Simulation summary

(11-20)-oriented YAlCO surface (P63mc), film thickness 6.9 Å by DFT-PBEsol => surface energy 1.7 J/m2
(11-20)-oriented VW3CN3 surface (P3m1), film thickness 7.1 Å by hybrid DFT (HSE06) => work function 4.9 eV
NbTe2 (P-6m2), ultrathin sheet, thickness of 2 layers by r2SCAN+D3(BJ) => mean distance to the nearest neighbour 2.797 Å, height between the outermost atoms 10.46 Å, mean spacing of the layers 6.804 Å
Ge8Si5C3 (Cm), substitutional P on the Si site (P_Si) (site 1 of 5), 1 out of 15 by BEEF-vdW => density of states within about 0.4 eV of the Fermi level 0.159 states/eV per atom
MnFe2Ni2 (P4/mmm) by MACE-MPA-0 (machine-learned potential) (remark: doubtful: it relaxed to a cell whose proportions differ from the given one's by over 8%) => lowest optical phonon at the zone centre (negative if imaginary) 66.86 cm⁻¹
Mg2AgGa8 (Cmmm), substitutional Ge on the Ga site (Ge_Ga) (site 3 of 3), 1 out of 24 by SOGGA => density of states within about 0.4 eV of the Fermi level 0.356 states/eV per atom
Hf2Ti4NbN7 (I4mm), substitutional Zr on the Ti site (Zr_Ti) (site 4 of 4), 25% Zr-doped by hybrid DFT (HSE06) => density of states within about 0.4 eV of the Fermi level 0.317 states/eV per atom
Mg3RhAg2 (P-3m1) by HISS => density of states within about 0.4 eV of the Fermi level 0.252 states/eV per atom
Zr2AuAl3 (R-3m), neutral Au vacancy (V_Au), 48-atom simulation cell by DFT-PBEsol => density of states within about 0.4 eV of the Fermi level 0.776 states/eV per atom
NiSe (P-3m1) by r2SCAN+rVV10 => density of states within about 0.2 eV of the Fermi level 0.838 states/eV per atom, mean Fermi velocity 3.695 10⁵ m/s
1T-HfTe2 (P-3m1), substitutional Ag on the Hf site (Ag_Hf), 1 out of 9 by rVV10 => substitution energy 2.9 eV
(100)-oriented ZnTiO3 surface (P-1), film thickness 9.9 Å by DFT (LDA) => ionization potential 6.9 eV
In4Ga3P6As (R3m), substitutional Si on the P site (Si_P) (site 1 of 6), 1 out of 18 by hybrid DFT (HSE06) (remark: doubtful: it includes the strain energy of another functional's geometry) => substitution energy 1.8 eV
orthorhombic PtSi by DFT-PBEsol => volume 15 Å³/atom [observed: volume = 14.79 Å³/atom (diffraction)]
Co2Ni3Cu2 (Cm) by vdW-DF-C09 => density of states within about 0.4 eV of the Fermi level 1.101 states/eV per atom, spin polarisation near the Fermi level -60.46 %, largest spin moment on one atom 1.575 μB
(110)-oriented VMo2 surface (Cmcm), film thickness 12.0 Å by DFT-PBEsol => density of states within about 0.2 eV of the Fermi level 0.894 states/eV per atom